Computed values

At the optB88-vdW level, palladium incorporated on the copper sublattice (site 2 of 5) in SrZrCu10 (space group Pmmm) (site fraction 1/20) shows an electronic DOS in a window of about ±0.4 eV centered on the Fermi energy of 0.534 states/eV per atom.
According to DFT-HSE06, a neutral S vacancy (next to 1 Sn and 2 W) in a sheet of SnWMoS6 (27-atom cell) has a conduction band minimum below the vacuum level of 4.8 eV.
At the DFT-r2SCAN level, rhenium incorporated on the silicon sublattice in C54-TiSi2 (site fraction 1/24) shows an a-axis length of 4.788 Å, a unit cell dimension b of 8.214 Å, a lattice parameter c of 8.580 Å, a ⟨d_NN⟩ (dopant site, 10-fold coordination) of 2.665 Å and a relative change in volume per atom of 0.729 %.
When PbSe (Fm-3m) is measured, the volume is 28.71 Å³/atom (diffraction). At the MACE-MPA-0 (machine-learned potential) level, PbSe (space group P6_3/mmc) shows a mean atomic volume of 30 A^3/atom.
At the DFT-HSE06 level, a (10-10)-oriented surface of Co2Ga2Ge (space group P-3m1) (6.8 Å slab) shows a calculated band-gap energy of 0.0 eV.
According to DFT-PBEsol, a neutral titanium-site vacancy (next to 8 Ti) in Ti5Nb2Au (space group I4/mmm) (supercell size: 32 atoms, reference: pure elements) has an E_f of 1.4 eV.
According to DFT-r2SCAN, tantalum incorporated on the hafnium sublattice in HfZr4N4 (space group I4/m) (site fraction 1/4) has an a-axis length of 7.148 Å, a lattice parameter c of 4.662 Å, a ⟨d_NN⟩ (dopant site, 4-fold coordination) of 2.226 Å and a relative change in volume per atom of -0.757 %.
According to DFT-HSE06, tellurium incorporated on the selenium sublattice in Th2N2Se (space group P-3m1) (site fraction 1/6) has a calculated largest eigenvalue gap in the neighborhood of the Fermi level of 2.342 eV and a calculated E_LUMO − E_HOMO of 2.342 eV.